First-principles data

When InGaP6O18 (P1) is calculated with DFT-LDA (remark: doubtful), the reciprocal of the direction-averaged inverse hole effective mass is 3.194 m0. We ran r2SCAN meta-GGA on ZrHf2Si3N8 (P1) (remark: doubtful: it includes the strain energy of another functional's geometry) and found that its E_form is -1.31 eV/atom. When H replacing O (2-fold site) in ordered SrHf0.5Zr0.5O3 (I4/m) (1 out of 18) is calculated with SevenNet-l3i5+D3(BJ) (machine-learned potential), the ΔE_sub is 5.31 eV. We ran r2SCAN meta-GGA on Ge replacing In (next to 1 As and 3 Sb) in AlIn2AsSb2 (P3m1) ((0001) biaxial strain ε∥ = +2% (ordered-cell indexing), 1 of 8 sublattice sites) (remark: doubtful: it includes the strain energy of another functional's geometry) and found that its ΔE_sub is 1.12 eV. When Au substituting for Cd in CdZnS2 (P-4m2) (1 in 8) is calculated with GGA-PBE, the ΔE_sub is 2.30 eV. We ran rev-vdW-DF2 on a neutral Cd vacancy in MgCdSSe (P3m1) (36-atom cell) (remark: doubtful: the moment doesn't fit the electron count, so bands are partly filled on this k-mesh) and found that its total spin magnetic moment of the cell is 0.815 Bohr magnetons and its largest on-site spin moment is 0.108 Bohr magnetons. When a neutral missing Si atom (site 2 of 2) in GeSi2N4 (Cc) (28-atom host supercell) is calculated with GGA-PBEsol, the average outward relaxation of the first-neighbor shell around the defect is 0.168 Å and the max. displacement of host atoms is 0.265 Å. We ran DFT-LDA on the (11-20) MoZrCN surface (P3m1) (d_slab = 9.0 Å) and found that its WF is 4.00 eV. We ran r2SCAN meta-GGA on Ca3Ag3AsP2 (P-62m) and found that its mass density is 5.254 g/cm^3, its average distance from each atom to its closest neighbor is 2.776 Å, its unit-cell parameter a is 7.086 Å, its unit-cell parameter c is 4.221 Å, its mean separation ⟨d⟩ between phosphorus and its 9 closest neighbors is 2.889 Å and its mean separation ⟨d⟩ between arsenic and its 9 closest neighbors is 2.844 Å. When PtO2 (P-3m1) is measured, the band gap is 1.8 eV (nanostructure, quoted from Jin et al.). When a freestanding sheet of α-platinic oxide (P-3m1) (1L nanosheet) is calculated with HSE03, the theoretical energy gap is 3.12 eV. We ran GGA-PBE on a neutral missing P atom in ordered RuP0.5Sb0.5 (Pmn2_1) (32-atom supercell, elemental reference states) and found that its formation energy is 3.18 eV. We ran PW91 on the (001) NiTiSi2 surface (Pmmn) (d_slab = 4.8 Å) (remark: doubtful: it includes the strain energy of another functional's geometry) and found that its γ_surf is 1.01 J/m2. When a sheet of In4Ga2TeSe5 (Cm) (2 layers) is calculated with PBE+D3(BJ), the conduction band minimum below the vacuum level is 4.52 eV. When a neutral missing N atom in WZrN2 (P3) (36-atom supercell, elemental reference states) is calculated with MACE-MPA-0 (machine-learned potential), the formation energy is 0.83 eV. We ran vdW-DF on ε-dititanium nitride (P4_2/mnm) and found that its DOS within ~0.4 eV of EF is 0.512 states/eV per atom. We ran GGA-PBEsol on ordered AlSb0.4P0.2As0.4 (Cm) and found that its theoretical energy gap is 0.88 eV.